{"formula": "rock-salt MgS", "sg": "Fm-3m", "xc": "DFT (PBEsol)", "mean atomic volume [A^3/atom]": 17, "observed": "volume 17.61 Å³/atom (diffraction)"}
{"formula": "CuPt4Nb5", "sg": "No. 123", "xc": "r2SCAN meta-GGA", "mean atomic volume [A^3/atom]": 16}
{"formula": "Ga2In2PSb3", "sg": "No. 156", "xc": "PET-OMat-S (machine-learned potential)", "mean atomic volume [A^3/atom]": 31}
{"formula": "RuFe5Ti3SiGe2", "sg": "No. 8", "xc": "HSE06 hybrid DFT", "mean atomic volume [A^3/atom]": 12}
{"formula": "Cu4PdAg7Ta4", "sg": "No. 107", "xc": "DFT (PBEsol)", "mean atomic volume [A^3/atom]": 15}
{"formula": "HfMo2S6", "sg": "P-31m", "xc": "r²SCAN+D3(BJ)", "mean atomic volume [A^3/atom]": 19}
{"formula": "NiAs-type AlP", "sg": "P63/mmc", "xc": "DFT (PBEsol)", "mean atomic volume [A^3/atom]": 16}
{"formula": "NbB2", "sg": "P63/mmc", "xc": "MS-B86bl", "mean atomic volume [A^3/atom]": 10}
{"formula": "D03 Ta3W", "xc": "DFT (PBEsol)", "mean atomic volume [A^3/atom]": 17}
{"formula": "CuPtRhNb", "sg": "No. 119", "xc": "r2SCAN meta-GGA", "mean atomic volume [A^3/atom]": 14}
{"formula": "ZnPdY", "sg": "No. 189", "xc": "PET-MAD-S 1.6 (machine-learned potential)", "mean atomic volume [A^3/atom]": 19}
{"formula": "InMgSr3", "sg": "No. 63", "xc": "r2SCAN meta-GGA", "mean atomic volume [A^3/atom]": 39}
{"formula": "ScYCS", "sg": "No. 160", "xc": "r2SCAN meta-GGA", "mean atomic volume [A^3/atom]": 17}
{"formula": "Au3Al3Se5S", "sg": "Cm", "xc": "MACE-MPA-0 (machine-learned potential)", "mean atomic volume [A^3/atom]": 23}
{"formula": "CuNiYLa", "sg": "No. 38", "xc": "MACE-MPA-0 (machine-learned potential)", "mean atomic volume [A^3/atom]": 22}
{"formula": "Cu2Ti", "sg": "No. 63", "xc": "DFT (PBEsol)", "mean atomic volume [A^3/atom]": 13}
{"formula": "NbAgRb2S4", "sg": "No. 70", "xc": "r2SCAN meta-GGA", "mean atomic volume [A^3/atom]": 30, "observed": "volume 29.60 Å³/atom (diffraction)"}
{"formula": "inverse Heusler CoFe2Ge", "xc": "r2SCAN meta-GGA", "mean atomic volume [A^3/atom]": 11}
{"formula": "AuCuO2", "sg": "No. 194", "xc": "r2SCAN meta-GGA", "mean atomic volume [A^3/atom]": 12}
{"formula": "In2ZnMg6", "sg": "No. 189", "xc": "r2SCAN meta-GGA", "mean atomic volume [A^3/atom]": 21}
{"formula": "BiBaS2F", "sg": "No. 129", "xc": "SevenNet-l3i5 (machine-learned potential)", "mean atomic volume [A^3/atom]": 25}
{"formula": "MnPd4Zn3", "sg": "Pmmm", "xc": "DFT (PBEsol)", "mean atomic volume [A^3/atom]": 14}
{"formula": "IrZr2", "sg": "No. 140", "xc": "DFT (PBEsol)", "mean atomic volume [A^3/atom]": 20}
{"formula": "MoW5", "sg": "No. 12", "xc": "DFT (PBEsol)", "mean atomic volume [A^3/atom]": 16}
{"formula": "IrTaSr", "sg": "No. 129", "xc": "DFT (PBEsol)", "mean atomic volume [A^3/atom]": 25}
{"formula": "CuNpRbS3", "sg": "No. 63", "xc": "DFT (PBEsol)", "mean atomic volume [A^3/atom]": 24, "observed": "volume 24.26 Å³/atom (100 K, diffraction)"}
{"formula": "Ba2SrGa", "sg": "P4/mmm", "xc": "r²SCAN+SOC", "mean atomic volume [A^3/atom]": 47}
{"formula": "AlGaMgSe2TeS", "sg": "No. 1", "xc": "DFT-LDA", "mean atomic volume [A^3/atom]": 25}
{"formula": "Ba4Pt8As3P", "sg": "C222", "xc": "r²SCAN+D3(BJ)", "mean atomic volume [A^3/atom]": 27}
{"formula": "GaCuPt2", "sg": "No. 139", "xc": "DFT (PBEsol)", "mean atomic volume [A^3/atom]": 14}
{"formula": "Ba3SrAu4Sn4", "sg": "C2/m", "xc": "DFT (PBEsol)", "mean atomic volume [A^3/atom]": 30}
{"formula": "PbSr3O5", "sg": "No. 215", "xc": "MS1", "mean atomic volume [A^3/atom]": 19}